DFT results

According to DFT (PBEsol), MgCd3SeS3 (space group R3m, #160) has a calculated energy gap of 1.3 eV.
According to revPBE0, Mn3ZnS2Te2 (space group Pm, #6) (under +2.4% shear between [001] and [010]) has a calculated energy gap of 2.9 eV.
According to DSH, CaSnF6 (space group C2/m, #12) has a calculated energy gap of 13.0 eV.
According to evGW@r²SCAN, BaMg2Sb2O8 (space group R-3) (on the lattice of BaMg2As2O8) has a calculated energy gap of 5.5 eV.
According to Hartree-Fock+SOC, Ca2CdO3 (space group Immm, #71) has a calculated energy gap of 9.6 eV.
According to DFT-LDA, In3GaP3As (space group Amm2, #38) (+2% (001) biaxial strain) has a calculated energy gap of 0.2 eV.
According to HSE06+D3(BJ), Al4TeSe3At4 (space group P1, #1) has a calculated energy gap of 1.9 eV.
At the GW (G0W0@HSE06) level, lanthanum niobate (space group P4/nbm, #125) shows a calculated energy gap of 5.9 eV. In the lab, LaNbO4 (monoclinic fergusonite, C2/c) shows a band gap of 4.35 eV (powder, UV-vis diffuse reflectance).
According to DFT (r2SCAN), Mg4MoTeO10 (space group Amm2, #38) has a calculated energy gap of 2.4 eV.
According to CAM-B3LYP, K2Li2TeSe (space group Pmc2_1, #26) has a calculated energy gap of 6.1 eV.
At the DFT (PBEsol) level, InGa3N4 (space group Amm2, #38) (+1% (001) biaxial strain) shows a calculated energy gap of 0.8 eV. Experiment gives InGa3N4 (alloy, P63mc) a band gap of 2.55 eV (film, 105 nm, 295 K, optical transmission).
At the HSEsol level, Hf4RhAg (space group P4/mmm, #123) shows a calculated energy gap of 0.0 eV.
At the hybrid DFT (HSE06) level, Os2B3 (space group P6_3/mmc, #194) shows a calculated energy gap of 0.0 eV.
At the DD-r²SCANH+SOC level, Cs4Ag2TaNbSe8 (space group F222, #22) shows a calculated energy gap of 3.4 eV.
According to PBEsol+D3, MgGaAlSe2STe (space group P1, #1) has a calculated energy gap of 2.1 eV.
According to DFT (r2SCAN), RbSrCO3F (space group P-6m2, #187) (+2% biaxial strain in (10-10), no Poisson relaxation) has a calculated energy gap of 4.6 eV.
At the DFT (r2SCAN) level, KBC (space group P6_3/mmc, #194) shows a calculated energy gap of 0.3 eV.
According to r²SCAN+SOC, Mg2Hg3Se3Te2 (space group R3m) (-3% biaxial strain in the (0001) plane) has a calculated energy gap of 0.0 eV.
According to MN15, LaSc3N4 (space group P-43m, #215) (using the YSc3N4 cell parameters) has a calculated energy gap of 4.6 eV.
According to evGW0@r²SCAN, GaAl5PAs5 (space group P3m1, #156) (-1.2% (0001) biaxial strain) has a calculated energy gap of 2.1 eV.
According to DFT (r2SCAN), Mo3N (space group P6_322, #182) (using the Ti3N cell parameters) has a calculated energy gap of 0.0 eV.
At the hybrid DFT (HSE06) level, Zr3HfTi2Ge2Si (space group Amm2, #38) shows a calculated energy gap of 0.0 eV.
At the hybrid DFT (HSE06) level, GaAl2PSb2 (space group Imm2, #44) shows a calculated energy gap of 1.1 eV.
According to DFT (r2SCAN), NbWMo2Si8 (space group P4/mmm, #123) has a calculated energy gap of 0.0 eV.